r2SCAN meta-GGA run on Na₂TiSe₃ [No. 44], at the lattice parameters of Ag₂TiSe₃ finished: mean distance to the nearest neighbour = 2.438 Å, mean distance from the Na site to its 4 nearest neighbours = 2.679 Å
r2SCAN meta-GGA run on NaLuBi₂O₆ [No. 146] (remark: without LO-TO splitting) finished: top optical phonon = 551 cm⁻¹
B3LYP run on Li₂InGaSe₄ [No. 82], pressurized to 6 GPa finished: calculated band gap = 3.4 eV
rMS-RPBEl run on LaCoSi [No. 129] finished: net moment = 0.1 μB per atom
DFT (PBEsol) run on CaCo₂O₆ [No. 162], uniaxially strained by +0.75% along [112̄0] finished: net moment = 0.4 μB per atom
r2SCAN meta-GGA run on RuPt [No. 123], at the lattice parameters of CoPt finished: density of states within about 0.2 eV of the Fermi level = 1.180 states/eV per atom, mean Fermi velocity = 5.670 10⁵ m/s
BLYP run on VPd₂Zn [No. 123], at the lattice parameters of VPd₂Au finished: density of states within about 0.2 eV of the Fermi level = 0.747 states/eV per atom, mean Fermi velocity = 3.614 10⁵ m/s
r2SCAN+D3(BJ) run on silver aluminum sulfide (AgAlS₂) [No. 156] finished: volume = 18 Å³ per atom [experiment: volume 18.14 Å³/atom (diffraction)]
r2SCAN meta-GGA run on YPdZnGe₂ [No. 119], at the lattice parameters of YPdZnSi₂ finished: resistivity at 300 K = 15 μΩ cm
revTPSS run on Ag₂ZnGa [No. 65] (remark: doubtful: it includes the strain energy of another functional's geometry) finished: energy of formation = 0.0 eV per atom
DFT (PBEsol) run on cobalt disilicide (CoSi₂) [No. 140] finished: density = 5.389 g/cm³, mean distance to the nearest neighbour = 2.373 Å, lattice constant a = 5.434 Å, lattice constant c = 4.804 Å, mean distance from the Si site to its 15 nearest neighbours = 2.726 Å [experiment: CoSi2 (Fm-3m): density 4.9 g/cm³ (300 K)]
DFT (PBEsol) run on Cd₂ZrO₄ [No. 74], at the lattice parameters of Mg₂ZrO₄ finished: calculated band gap = 2.0 eV
DFT-LDA run on Y₂Pt₃Cu [No. 166] finished: volume = 17 Å³ per atom
DFT (PBEsol) run on La₂MnCoSi₆ [No. 38], -2.25% (001) biaxial strain, out-of-plane dimension fixed finished: density of states within about 0.2 eV of the Fermi level = 0.416 states/eV per atom, energy relative to the unstrained cell = 15.37 meV/atom, mean in-plane stress, positive in tension = -6.891 GPa
TPSS run on CsCl-type iron monosilicide, (110)-plane biaxial strain: -2% (remark: doubtful: the average over energy may be far from the value at the Fermi level itself, and can even change the other way) finished: density of states within about 0.2 eV of the Fermi level = 0.285 states/eV per atom
DFT (PBEsol) run on Ag₃SiF₇ [No. 8], (100)-plane biaxial strain: +3% finished: lattice constant a = 8.339 Å, lattice constant b = 7.291 Å, lattice constant c = 5.973 Å, density = 5.176 g/cm³, mean distance to the nearest neighbour = 1.880 Å, shortest distance from F to its first shell of neighbours = 1.685 Å
DFT-LDA run on VMo₃S₂Se₆ [No. 156] finished: density of states within about 0.4 eV of the Fermi level = 0.219 states/eV per atom, spin polarisation near the Fermi level = -2.90 %, largest spin moment on one atom = 0.400 μB
r2SCAN meta-GGA run on Zr₂Cu₃ [No. 129] finished: density of states within about 0.2 eV of the Fermi level = 0.554 states/eV per atom
HSEsol run on K₂BaMgP₂ [No. 115] finished: calculated band gap = 1.1 eV
r2SCAN meta-GGA run on In₂Al₂N₃P [No. 5] finished: calculated band gap = 0.9 eV
MACE-MPA-0 (machine-learned potential) run on MgPd₅As [No. 123] finished: shear modulus (Hill average) = 51.62 GPa, Young's modulus (Hill average) = 136.0 GPa, elastic constant C11 = 173.3 GPa, elastic constant C12 = 100.8 GPa, elastic constant C13 = 96.94 GPa, elastic constant C33 = 181.3 GPa
SCAN+rVV10 run on MoP2 [C2/m] finished: volume = 14 Å³ per atom
DFT (PBEsol) run on silver tetrachloroaluminate (AgAlCl₄) [No. 82] finished: static permittivity = 5
DFT-LDA run on MgCdSi₂Sb₂As₂ [No. 5] finished: mean electron mass = 0.08 electron masses
r2SCAN meta-GGA run on Be2SSe [I-42d] (remark: without LO-TO splitting) finished: top optical phonon = 635 cm⁻¹
r2SCAN meta-GGA run on GeSi₁₀C [No. 156] (remark: without LO-TO splitting) finished: top optical phonon = 736 cm⁻¹
DFT (PBEsol) run on Rb₂IBrF₂ [No. 63] finished: mean electronic relative permittivity = 2.987, long-wavelength refractive index (mean over directions) = 1.728
r2SCAN meta-GGA run on YNiHgGe₂ [No. 119], +2.25% (001) biaxial strain, out-of-plane dimension fixed finished: density of states within about 0.2 eV of the Fermi level = 0.266 states/eV per atom, energy relative to the unstrained cell = 12.05 meV/atom, mean in-plane stress, positive in tension = 4.290 GPa
DFT-LDA run on InGaAs2O8 [C2] (remark: doubtful: it includes the strain energy of another functional's geometry) finished: energy of formation = -1.7 eV per atom
TPSS run on AgIn₂AsSe₂ [No. 119], at the lattice parameters of AgIn₂PSe₂ finished: calculated band gap = 0.0 eV
r2SCAN meta-GGA run on indium antimonide (InSb) finished: lattice constant a = 6.558 Å, density = 5.571 g/cm³, mean distance to the nearest neighbour = 2.840 Å, mean distance from In to its 4 nearest neighbours = 2.840 Å [experiment: a = 6.48 Å (300 K), density 5.775 g/cm³ (cubic, 300 K)]
MACE-MPA-0 (machine-learned potential) run on MgLa2Y [P4mm], -0.8% biaxial strain in the (001) plane finished: lowest optical phonon at the zone centre (negative if imaginary) = 61.88 cm⁻¹